## Pb4Se2STe in Cm, #8, ε_[001] = -1%, uniaxial
GFN1-xTB (tight binding) results
energy relative to the unstrained cell: 0.374 meV/atom
uniaxial stress, positive in tension: -0.491 GPa

## Ag2Cu3 in C2/m
r2SCAN results
density of states within about 0.2 eV of the Fermi level: 0.273 states/eV per atom
Drude plasma energy (mean over directions): 8.958 eV
resistivity times mean free path, ρλ (mean over directions): 7.675 10⁻¹⁶ Ω m²

## Ti4PtS5Se5 in P3m1, #156
r²SCAN+rVV10 results
volume: 21 Å³ per atom

## MgCdS2 in P-4m2, #115
PBEsol+D4 results
volume: 23 Å³ per atom

## Ta2NiIrPt2Zn2 in C222, #21, -1.6% (001) biaxial strain
r2SCAN results
remark: without LO-TO splitting
highest zone-center phonon frequency: 238 cm⁻¹

## ZrSnO4 in I41/a, #88
MS-PBEl results
volume: 12 Å³ per atom

## Ag2Ga2S3Te in P3m1, #156
HLE17 results
computed band gap: 0.0 eV

## Ba2AuIn3 in Cm, #8, -1.5% (001) biaxial strain
r2SCAN results
lowest optical phonon at the zone centre (negative if imaginary): 33.98 cm⁻¹

## vacancy-ordered double perovskite Rb2SnCl6 in Fm-3m, #225
r²SCAN+D3(BJ) results
lowest optical phonon at the zone centre (negative if imaginary): 34.69 cm⁻¹
mean electronic relative permittivity: 2.816
long-wavelength refractive index (mean over directions): 1.678
birefringence (extraordinary less ordinary index): 0.000
measured: refractive index = 1.665 (powder, at 589 nm, grain immersion in white light)

## HfPb2GeO8 in Cmm2, #35, in the unit cell of HfSn2GeO8
r2SCAN results
lowest optical phonon at the zone centre (negative if imaginary): -65.93 cm⁻¹
mean electronic relative permittivity: 4.939
long-wavelength refractive index (mean over directions): 2.222

## BaSc2AgZn in I4mm
r2SCAN results
volume: 27 Å³ per atom

## PbCl2 in P21/m, #11, +1.5% (100) biaxial strain
vdW-DF2 results
energy relative to the unstrained cell: 1.268 meV/atom
mean in-plane stress, positive in tension: 0.413 GPa

## Zr8Si3Ge in P422
MACE-MPA-0 (machine-learned potential) results
formation energy: -0.8 eV per atom

## beta-Co2As2O7 in C2/m, at 15 GPa
HSE06 results
remark: doubtful: two programs disagree under PBEsol
lattice constant a: 6.330 Å
shortest distance from O to its first shell of neighbours: 1.655 Å
longest distance from O to its first shell of neighbours: 1.684 Å

## Zr6Ga2Al in P-62m
PBEsol results
remark: without LO-TO splitting
highest zone-center phonon frequency: 363 cm⁻¹

## In2GaAl2As5 in I-4m2, #119
r2SCAN results
lowest optical phonon at the zone centre (negative if imaginary): 49.80 cm⁻¹

## hcp Fe in P63/mmc, #194, -1.5% (11-20) biaxial strain
r2SCAN results
remark: without LO-TO splitting
highest zone-center phonon frequency: 366 cm⁻¹

## MgCN2 in R-3m, #166, [11-20]–[1-100] shear strain: +0.75%
r2SCAN results
static dielectric constant: 8

## Sc3S4 in I4/mmm, +1.6% biaxial strain in the (100) plane
AM05 results
volume: 20 Å³ per atom

## Sc3InS in Pm-3m, #221
PBEsol results
bulk modulus: 83 GPa

## MgSc2C in R-3m, #166
vdW-DF3-opt1 results
volume: 19 Å³ per atom

## Pd2AgGa2 in P-3m1, #164
PET-OMat-S (machine-learned potential) results
elastic constant C44: 2.67 GPa
Poisson's ratio (Hill average): 0.446

## MgK2ZnF6 in Fm-3m, #225
r2SCAN results
lowest optical phonon at the zone centre (negative if imaginary): 81.74 cm⁻¹
mean electronic relative permittivity: 2.126
long-wavelength refractive index (mean over directions): 1.458
birefringence (extraordinary less ordinary index): 0.000

## KNaCdS2 in P2/c, #13, in the unit cell of KAgCdS2
r2SCAN results
mean distance to the nearest neighbour: 2.640 Å
mean distance from the Na site to its 2 nearest neighbours: 2.482 Å

## InAl2P2Sb in Cm, #8, ε_[100] = -1.2%, uniaxial
r2SCAN results
volume: 25 Å³ per atom

## Ca3Cu2O5 in Immm, #71
HSE06 results
formation energy: -2.0 eV per atom

## TiAu3 in Fmmm, #69
SevenNet-l3i5 (machine-learned potential) results
volume: 17 Å³ per atom

## ZrTiNi4Si4 in Cmmm, #65
PBEsol results
density of states within about 0.4 eV of the Fermi level: 0.659 states/eV per atom
shear modulus (Hill average): 79.81 GPa
Young's modulus (Hill average): 209.0 GPa
highest zone-centre vibration of the computed cell: 525.0 cm⁻¹
energy of mixing from ZrNi2Si2 and TiNi2Si2 in the I4/mmm structure: 9.338 meV/atom
Poisson's ratio (Hill average): 0.309

## SnGe5N8 in F-43m, #216, +0.8% (001) biaxial strain
PET-MAD-S 1.6 (machine-learned potential) results
volume: 11 Å³ per atom

## chalcopyrite MgSiAs2 in I-42d, #122, -3% (001) biaxial strain
HSE06 results
remark: without LO-TO splitting
highest zone-center phonon frequency: 408 cm⁻¹

## InBAl3N5 in R3m, #160
PBEsol results
remark: doubtful: the cell is unstable against strain in DFT
elastic constant C11: 201.7 GPa
elastic constant C12: 242.0 GPa
elastic constant C13: 97.96 GPa
elastic constant C33: 483.9 GPa
elastic constant C44: 73.54 GPa

## CsRbSe2 in Pmc21, #26
DD-RSH-CAM results
computed band gap: 3.2 eV